compound; symmetry; method; result; lab value
orthorhombic GeS; Pnma; rev-vdW-DF2; volume 20.9 Å³/atom; volume = 20.54 Å³/atom (diffraction)
Ta5B6; Cmmm; r2SCAN; "mass density 13.76 g cm⁻³; decomposition energy (negative if stable) -1 meV atom⁻¹; cohesion energy 7.84 eV per atom; electronic DOS g(EF) 0.23 per eV per atom"; -